Computed values

| Formula | Symmetry | System | Method | Remark | Result | measured |
|---|---|---|---|---|---|---|
| WGe | P4/nmm | - | r2SCAN | - | density of states within about 0.2 eV of the Fermi level 0.187 states/eV per atom; mean Fermi velocity 4.545 10⁵ m/s; shear modulus (Hill average) 147.3 GPa; Young's modulus (Hill average) 359.7 GPa; elastic constant C11 351.1 GPa; elastic constant C12 167.3 GPa | - |
| TaCrIrNi | Pmmm | - | PBEsol+SOC | - | magnetic moment 0.03 μB/atom | - |
| La2FeAlS6 | Fm-3m | - | PBEsol | - | density of states within about 0.2 eV of the Fermi level 0.532 states/eV per atom; spin polarisation near the Fermi level -67.72 % | - |
| TiMgO₃ | #167 | - | r2SCAN | - | hole mass (harmonic mean over directions) 0.670 m_e; median energy of the optical transitions 6.197 eV | - |
| AuAsTe | #15 | - | optB88-vdW | - | computed band gap 0.66 eV | - |
| CeSeF | #194 | same cell size and shape as CeSF | PBEsol | doubtful | density of states within about 0.2 eV of the Fermi level 3.428 states/eV per atom | - |
| HgCd₅S₃Te₃ | #8 | - | Stillinger-Weber (force field) | - | bulk modulus 50 GPa | - |
| Zn₄CdMg₂O₇ | #160 | ε_[0001] = -3%, uniaxial | r2SCAN | - | computed smallest direct gap 0.989 eV | - |
| C₂H₆Cl₅SeTa | #36 | at p = 2 GPa | r²SCAN+D3(BJ) | - | volume 15.2 Å³/atom | - |
| MgAu₄Ca₅ | #123 | ε_[001] = -1.2%, uniaxial | r2SCAN | - | density of states within about 0.2 eV of the Fermi level 0.646 states/eV per atom; energy relative to the unstrained cell 0.496 meV/atom; uniaxial stress, positive in tension -0.496 GPa | - |
| Sn₂PdY | #129 | - | PET-OMat-S (machine-learned potential) | - | bulk modulus 62 GPa | - |
| BiScTe₃ | #2 | - | SevenNet-l3i5 (machine-learned potential) | without LO-TO splitting | highest zone-center phonon 214 cm-1 | - |
| PtCo₂Nb | #123 | - | PBEsol | - | magnetic moment 0.18 μB/atom | - |
| B2 SrTe | - | - | PBEsol | - | volume 32.4 Å³/atom | - |
| YIn₃Sc₂N₆ | #156 | - | SevenNet-l3i5 (machine-learned potential) | - | elastic constant C44 78.21 GPa; Poisson's ratio (Hill average) 0.285; longitudinal speed of sound in a polycrystal 6.673 km/s; transverse speed of sound in a polycrystal 3.659 km/s; elastic Debye temperature 518.6 K | - |
| BaHfSb2O8 | C2/m | - | LDA | doubtful | hole mass (harmonic mean over directions) 3.285 m_e | - |
| RhNiRu₄Ta₂ | #123 | - | SevenNet-0 (machine-learned potential) | - | formation energy -0.26 eV/atom | - |
| KBr₃ | #166 | - | WC | - | volume 44.0 Å³/atom | - |
| WZr₄C₄ | #87 | - | PBEsol | - | formation energy -0.73 eV/atom | - |
| NiSrF₆ | #148 | - | PBEsol | - | elastic constant C33 57.22 GPa; elastic constant C44 21.56 GPa; Poisson's ratio (Hill average) 0.319; longitudinal speed of sound in a polycrystal 3.153 km/s; transverse speed of sound in a polycrystal 1.625 km/s; elastic Debye temperature 227.7 K | - |
| Sn₆H₁₆O₄P₂ | #2 | under biaxial strain of -0.75% in the (100) plane | optB88-vdW | - | electron effective mass 0.54 m_e | - |
| CoTaTi₂ | #40 | same cell size and shape as Ti₂TaIr | r2SCAN | - | mean distance to the nearest neighbour 2.581 Å; mean distance from the Co site to its 12 nearest neighbours 2.821 Å | - |
| Mg2Cd2S3Se | P4/mmm | - | PBEsol | - | volume 19.4 Å³/atom | - |
| USb₂ | #129 | ε_[100] = +1.5%, uniaxial | vdW-DF-cx+SOC | doubtful: the run may have ended in a false, metastable or unconverged electronic or spin state | largest spin moment on one atom 1.319 μB; largest orbital moment on one atom, in size 2.056 μB | USb2 (P4/nmm): ordered moment = 1.9 μB (for U, at a low temperature, by neutron diffraction, on a single crystal) |
| Zn₄SbP₃Br₄ | #8 | - | GAM | doubtful: it includes the strain energy of another functional's geometry | formation energy -0.45 eV/atom | - |
| CaAu4In2 | I4/mmm | - | HSE12s | - | computed band gap 0.00 eV | - |
| Te | P21 | - | MACE-MPA-0+D3(BJ) (machine-learned potential) | - | volume 35.9 Å³/atom | Te (P3121): volume = 33.99 Å³/atom (diffraction) |
| SnTl₃Ag₂Zr₂ | #69 | - | HISS | - | volume 21.4 Å³/atom | - |
| Al₂HfF₈ | #12 | under biaxial strain of +1% in the (010) plane | SevenNet-0 (machine-learned potential) | - | volume 14.0 Å³/atom | - |
| CuAg₃Co₃Rh | #115 | under biaxial strain of -2.25% in the (110) plane | PBEsol | - | lattice constant a 3.837 Å; lattice constant c 7.101 Å; density 10.60 g/cm³; mean distance to the nearest neighbour 2.556 Å; shortest distance from Rh to its first shell of neighbours 2.647 Å; longest distance from Rh to its first shell of neighbours 2.778 Å | - |
| GaAlPAs | Pmm2 | +1.5% biaxial strain in the (100) plane | SevenNet-l3i5+D3(BJ) (machine-learned potential) | - | volume 21.8 Å³/atom | - |
| Y₂Ca₆O | #225 | - | PBEsol | - | Poisson's ratio (Hill average) 0.399 | - |